First-principles data

(010) orthorhombic ordered PtGe0.5Si0.5 surface in Pmc21, No. 26, 11.9 Å film | PET-MAD-S 1.6 (machine-learned potential) | surface energy 1.77 J/m2
rhombohedral Cl6 Cr1 V1 in R3, No. 146, free-standing 2D crystal, 2 layers | GGA-PBE | magnetic moment 0.62 μB/atom
monoclinic ordered MgSn0.5Si0.5As2 in C2, No. 5, neutral Si-on-Sn antisite (Si_Sn), under -3% of biaxial strain in the (110) plane, 32-atom cell | GGA-PBE | calculated widest gap near the Fermi level 1.145 eV | calculated gap between filled and empty levels 1.145 eV
trigonal Mg2 S3 Te3 Zn4 in P3m1, No. 156, neutral Te vacancy (V_Te) (site 3 of 3), 36-atom cell, from the pure elements | GGA-PBEsol | formation energy 2.92 eV
rhombohedral Fe2S3O12, Al on the Fe site (Al_Fe) (site 2 of 2), 1 in 4 | GGA-PBE | net spin moment of the cell 15 μB | largest spin moment on one atom 4.038 μB
monoclinic C2 I2 La1 Y1 in Cm, No. 8 | PBE+D3(BJ) | volume 25.7 Å³/atom
GaAl2N3 in Imm2, (010) surface, 4.7 Å film | GGA-PBEsol | calculated smallest direct gap 2.105 eV [experiment: GaAl2N3 (alloy, P63mc): band gap = 4.87 eV (film, optical transmittance and reflectance)]
(100) orthorhombic Nb1 P1 Se1 surface in Immm, No. 71, 6.9 Å film | GGA-PBE | work function 4.91 eV
α-lead(II) oxide, Sn on the Pb site (Sn_Pb), 1 in 16 | rev-vdW-DF2 | substitution energy -0.50 eV
wurtzite indium phosphide | r2SCAN meta-GGA | lattice constant a 4.169 Å | lattice constant c 6.845 Å | density 4.699 g/cm³ | mean distance to the nearest neighbour 2.556 Å | shortest distance between two atoms 2.556 Å [experiment: InP (P63mc): a = 4.142, c = 6.801 Å (nanostructure, X-ray diffraction); InP (cubic -43m, F-43m): density = 4787 kg/m³]
(010) monoclinic KO3Cl surface in P21/m, No. 11, 8.4 Å film | HSE06@PBE | calculated smallest direct gap 6.939 eV [experiment: bulk KO3Cl (P21/m): band gap = 8.0 eV (reflection and photoemission yield spectra)]
(10-10) wurtzite gallium arsenide surface in P63mc, No. 186, 13.7 Å film | DFT-LDA | ionization potential 5.06 eV [experiment: GaAs (F-43m): ionisation energy = 5.56 eV]